| Crystal | Symmetry | Case | Functional | Volume [Å³ per atom] | measured |
|---|---|---|---|---|---|
| GeSiC2 | R3m | -1% biaxial strain in the (11-20) plane | optB88-vdW | 11 | - |
| BiSbSeTe₂ | C2/m, monoclinic | - | PBE+D3(BJ) | 31 | - |
| ordered Ge₀.₃Si₀.₇ | Imm2, orthorhombic | -1.5% biaxial strain in the (001) plane | GFN1-xTB (tight binding) | 22 | - |
| Ag₃AsSe₃ | R3c, rhombohedral | +1.5% biaxial strain in the (0001) plane | DFT (PBEsol) | 22 | unstrained Ag3AsSe3 (R3c): volume 23.06 Å³/atom (diffraction) |